IrTe2Zr6 [P31m, No. 157], V(Te)^{0} defect, 27-site supercell by HSE12s => density of states N(E) averaged over approximately E_F ± 0.4 eV 0.676 states/eV per atom
MnPd4Pt [C2/m, No. 12] by PET-OMat-S (machine-learned potential) (remark: not the ground state) => heat of formation -0.19 eV/atom
AlBN2 [P3m1, No. 156], V(B)^{0} defect, 36-site supercell by r²SCAN => average nearest-neighbor outward relaxation at the defect site 0.041 Å, maximum atomic displacement in the host lattice 0.373 Å
InNZr2 [P6_3/mmc, No. 194], S(N) defect, on 1 of 8 sublattice sites by HSE06 (remark: doubtful: it includes the strain energy of another functional's geometry) => substitution energy E_sub 1.30 eV
ordered ScP0.5As0.5 [R-3m, No. 166], (11-20) surface plane, thickness t = 9.4 Å by r2SCAN+D3(BJ)+SOC => density of states N(E) averaged over approximately E_F ± 0.2 eV 0.290 states/eV per atom
Cu4InSc [F-43m, No. 216] by HSE06 (remark: doubtful) => density of states N(E) averaged over approximately E_F ± 0.4 eV 0.193 states/eV per atom
CrIr5RhPd [P4/mmm] by PET-OMat-S (machine-learned potential) => mixing enthalpy with respect to P4/mmm CrRh6Pd and P4/mmm CrIr6Pd 11.62 meV/atom
C4Hf3NZr2 [R-3m, No. 166], V(Hf)^{0} defect (site 1 of 2), 30-site supercell by rMS-RPBEl (remark: doubtful: the cell's symmetry or starting geometry may have kept it from a lower structure) => density of states N(E) averaged over approximately E_F ± 0.4 eV 0.256 states/eV per atom
Fe2Co3Ni2, (100) film, about 8 Å thick (on the ordered crystal's own axes), with Mn for the outermost Fe by PBEsol+DMFT => maximum dynamically screened moment of a d shell in the paramagnetic state 3.955 μ_B, largest equal-time local magnetic moment of any d shell 4.035 μ_B
AuBa6Pd2Rh [R3, No. 146], Pt(Rh) defect, on 1 of 4 sublattice sites by HSE06 (remark: doubtful: the cells may differ in a second way, such as a distortion that only some of them made, so their differences needn't come from the stated change) => density of states N(E) averaged over approximately E_F ± 0.4 eV 0.533 states/eV per atom
FLiO3S [C2/m, No. 12], 2D slab, thickness 1 layer by mBEEF => ionization potential 8.70 eV
AlCdSSb [R3m, No. 160] by PET-OMat-S (machine-learned potential) => bulk modulus 47 GPa
BCo4La [P6/mmm, No. 191] by PBEsol => density of states N(E) averaged over approximately E_F ± 0.4 eV 1.147 states/eV per atom, near-E_F spin polarization -53.85 %, maximum atom-resolved spin moment 1.599 μ_B
AgF6Na [R-3, No. 148], V(F)^{0} defect, 32-site supercell by r²SCAN => calculated largest energy gap near the Fermi level 1.235 eV, calculated electronic gap between occupied and empty levels 1.235 eV
AuCa4Zn [P4/mmm, No. 123], Ar(i)^{0} defect, 24-site supercell by r²SCAN => density of states N(E) averaged over approximately E_F ± 0.4 eV 0.701 states/eV per atom
CoNb3Ru2Si3 [Amm2, No. 38] by r²SCAN (remark: doubtful: the cell and its end members may not have kept one structure) => mixing enthalpy with respect to P-62m NbRuSi and P-62m NbCoSi 4.402 meV/atom
C7Hf2Ta5 [R-3m, No. 166], W(Ta) defect (site 1 of 3), 20% W doping by PBEsol => density of states N(E) averaged over approximately E_F ± 0.4 eV 0.289 states/eV per atom
CuC3NH4I, N(C)^{0} defect (next to 1 H) in a sheet, 40-site supercell by r2SCAN+rVV10 (remark: doubtful) => ionization potential 4.26 eV
Zr7C3N4 [C2/m], B substituting for N (site 1 of 2), 1 in 12 by r²SCAN => cell length a 5.706 Å, b 3.294 Å, c-axis lattice parameter 18.90 Å, ⟨d⟩ from the doped site to its 6 NNs 2.362 Å, ΔV_atom/V_atom 0.926 %
Bi2In4Li2SSe3 [C2, No. 5] by r²SCAN => mass density 5.466 g/cm^3, mean nearest-neighbour distance 2.604 Å, cell length a 6.265 Å, b 17.96 Å, c-axis lattice parameter 6.265 Å, β (conventional cell) 90.29 degrees
AgAlTe2 [P-4m2, No. 115] by HSE06 => bulk modulus 46 GPa
F3V [Pnma, No. 62], (001) surface plane, thickness t = 7.8 Å by HSE06 (remark: doubtful: the result may owe much to the strain of another method's geometry) => ionization potential 8.11 eV
SbSc2, (101) thin film, thickness: approx. 7 Å by r²SCAN => work function φ 2.50 eV
Ag8In3Sr3 [C2/m, No. 12], In(Ag)^{0} defect (6-fold site), 28-site supercell by HSE06 => density of states N(E) averaged over approximately E_F ± 0.4 eV 0.383 states/eV per atom
NaCl-type AsGa by LDA => bulk modulus 84 GPa [experiment: AsGa (zincblende, F-43m): bulk modulus 75.3 GPa]
Au5CuSn4 [I4, No. 79], (110) surface plane, thickness t = 17.8 Å by r2SCAN+SOC => density of states N(E) averaged over approximately E_F ± 0.2 eV 0.393 states/eV per atom
Al2Co3Nb4Ni3 [Pm, No. 6] by BEEF-vdW => volume 13.5 Å³/atom
Ga4MgO8Zn [C2/m, No. 12] by HSE06 => calculated largest energy gap near the Fermi level 3.664 eV, calculated electronic gap between occupied and empty levels 3.664 eV [experiment: Ga4MgO8Zn (alloy, Fd-3m): band gap 4.75 eV (optical absorption)]
CsI3V [P6_3/mmc, No. 194], neutral vanadium interstitial, 30-site supercell by HSE06 (remark: not the ground state; doubtful: two programs disagree under PBEsol) => maximum atom-resolved spin moment 2.820 μ_B
LaO6Ru2Sc [R3, No. 146] by MACE-MPA-0 (machine-learned potential) => volume 12.6 Å³/atom
HfS2Se2Zr [P2_1/m, No. 11], 2D slab, thickness of 4 layers by LDA => ionization potential 6.04 eV
MoSe4V [P-3m1, No. 164], In(V) defect, on 1 of 6 sublattice sites by rVV10 => cell length a 3.402 Å, c-axis lattice parameter 25.95 Å, ⟨d⟩ from the doped site to its 6 NNs 2.777 Å, ΔV_atom/V_atom 2.316 %